Simulation summary

Compound, Space group, Functional, Volume [Å³ per atom], observed
Cs1 O3 V1, Pbcm, r2SCAN meta-GGA, 19.4, volume = 19.11 Å³/atom (diffraction)
LuCo3, R-3m, RPBE, 14.5, -
pretulite (ScPO4), -, vdW-DF-cx, 10.5, volume = 10.50 Å³/atom (diffraction)
tetragonal LaC2, I4/mmm, HSE06 hybrid DFT, 16.9, volume = 16.95 Å³/atom (diffraction)